We ran PBE+D3(BJ) on WMoS3Se (P3m1) (-1.6% biaxial strain in the (0001) plane) and found that its theoretical lowest direct band-gap energy E_dir is 1.058 eV. When CaTiO3 (orthorhombic perovskite, Pnma) is measured, the smallest direct gap is 3.5 eV (Gamma-Gamma, approximate). We ran HSE06+D3(BJ)-ATM on CaTiO₃ (No. 99) and found that its theoretical lowest direct band-gap energy E_dir is 4.486 eV. When CdHgS2 (P3m1) is calculated with r2SCAN, the theoretical lowest direct band-gap energy E_dir is 0.511 eV. We ran revPBE on Ba₂InNbO₆ (No. 123) (+3% (001) biaxial strain, out-of-plane dimension fixed) and found that its theoretical lowest direct band-gap energy E_dir is 1.382 eV. In experiments on KBr (Fm-3m), the band gap is 7.5 eV (rock-salt, approximate). When NaCl-type KBr is calculated with PBE+D3(BJ), the theoretical lowest direct band-gap energy E_dir is 4.488 eV. In experiments on unstrained AgBr (phase not stated), the smallest direct gap is 4.44 eV (4.2 K, exciton peak plus binding energy, optical absorption). We ran r2SCAN on bromargyrite (AgBr) ((111) biaxial strain, ε = -1%) and found that its theoretical lowest direct band-gap energy E_dir is 3.164 eV. When Mg₃Y₂Sb₄ (No. 215) is calculated with r2SCAN, the theoretical lowest direct band-gap energy E_dir is 1.755 eV. When ordered TiPtSi₀.₅Ge₀.₅ (No. 115) is calculated with PBE, the theoretical lowest direct band-gap energy E_dir is 0.876 eV. In the lab, SiC (cubic, F-43m) at ambient pressure shows a smallest direct gap of 6.0 eV (300 K). When 4H-SiC (P63mc) (at 2.5 GPa) is calculated with HSE06@PBE, the theoretical lowest direct band-gap energy E_dir is 4.422 eV. When SnCdO₂ (No. 99) (at 6 GPa) is calculated with HSE06@PBE, the theoretical lowest direct band-gap energy E_dir is 1.333 eV. When Rb₅CuSe₃ (No. 189) ((112̄0) biaxial strain, ε = +3%) is calculated with HSE06, the theoretical lowest direct band-gap energy E_dir is 1.253 eV. When unstrained AgCl (Fm-3m) is measured, the smallest direct gap is 5.1 eV (roughly, at an unstated temperature, from the absorption edge). We ran TASK on rock-salt AgCl (Fm-3m) (+1% biaxial strain in the (001) plane, other dimensions held) and found that its theoretical lowest direct band-gap energy E_dir is 4.888 eV. When AgBaF₃ (No. 221) is calculated with HSE06@PBE, the theoretical lowest direct band-gap energy E_dir is 4.080 eV. Measurements on Ge2Sb2SeTe4 (alloy, R-3m) find a band gap of 0.59 eV (film, FTIR reflectance and ellipsometry). We ran HSE06@PBE on Ge₂Sb₂SeTe₄ (No. 8) and found that its theoretical lowest direct band-gap energy E_dir is 0.581 eV. We ran HSE03 on ordered In₀.₅Ga₀.₅Se₀.₇₅Te₀.₂₅ (No. 156) and found that its theoretical lowest direct band-gap energy E_dir is 0.493 eV. When ordered Sc₀.₅Ga₀.₅N (No. 115) is calculated with GW (G₀W₀@PBE), the theoretical lowest direct band-gap energy E_dir is 3.427 eV. When unstrained MgF2 (P42/mnm) is measured, the optical gap is 11.8 eV (single crystal). We ran HSE06@PBE on rutile-type MgF₂ ((001) biaxial strain, ε = -1.6%) and found that its theoretical lowest direct band-gap energy E_dir is 9.216 eV. Measurements on unstrained GeS (Pnma) find a smallest direct gap of 1.6 eV (single crystal, room-temperature absorption). When alpha-GeS ((100) biaxial strain, ε = +3%) is calculated with rev-vdW-DF2, the theoretical lowest direct band-gap energy E_dir is 1.519 eV. When unstrained WSe2 (2H, P63/mmc) is measured, the smallest direct gap is 1.71 eV (77 K, A exciton transition energy, exciton binding not added). We ran PBE0@PBE on 2H-WSe₂ ((0001) biaxial strain, ε = -2.4%) and found that its theoretical lowest direct band-gap energy E_dir is 2.921 eV. When In3Ga2AlP6 (Cm) (+1.5% biaxial strain in the (001) plane) is calculated with HSE06@PBE, the theoretical lowest direct band-gap energy E_dir is 1.804 eV. When CdS (P63mc) is measured, the band gap is 2.42 eV (bulk). When wurtzite CdS is calculated with PBE0@PBE, the theoretical lowest direct band-gap energy E_dir is 2.691 eV. When InAl2As3 (P3m1) is calculated with GW (G₀W₀@PBE), the theoretical lowest direct band-gap energy E_dir is 1.387 eV. When ScCu₂AlO₄ (No. 12) ((001) biaxial strain, ε = +1.5%) is calculated with r2SCAN, the theoretical lowest direct band-gap energy E_dir is 2.284 eV. We ran HSEsol on a sheet of PtS2 (on the lattice of PtSe2) and found that its theoretical lowest direct band-gap energy E_dir is 2.210 eV. We ran HSE06@PBE on ordered Ge₁.₅Si₁.₅N₄ (No. 5) (-1.5% axial strain in the [001] direction) and found that its theoretical lowest direct band-gap energy E_dir is 4.441 eV. We ran GW (G₀W₀@PBEsol) on SnGeSi₄ (No. 44) and found that its theoretical lowest direct band-gap energy E_dir is 0.746 eV. When ScCdInO4 (R3m) (at 10 GPa) is calculated with HSE06, the theoretical lowest direct band-gap energy E_dir is 2.933 eV. We ran PBE0 on NaLiHgTe2 (P-4m2) and found that its theoretical lowest direct band-gap energy E_dir is 1.798 eV. We ran PBE0 on ordered Si₀.₅Ge₀.₅ (No. 38) ((100) biaxial strain, ε = +2.4%) and found that its theoretical lowest direct band-gap energy E_dir is 1.572 eV. When MgInS₂I (No. 10) is calculated with PBE+D3(BJ), the theoretical lowest direct band-gap energy E_dir is 1.313 eV. When ordered Cd₀.₅Zn₀.₅Te (No. 156) is calculated with HSE06, the theoretical lowest direct band-gap energy E_dir is 1.685 eV. When LaYAl₂S₆ (No. 155) ((0001) biaxial strain, ε = -2.4%) is calculated with PBE, the theoretical lowest direct band-gap energy E_dir is 1.407 eV.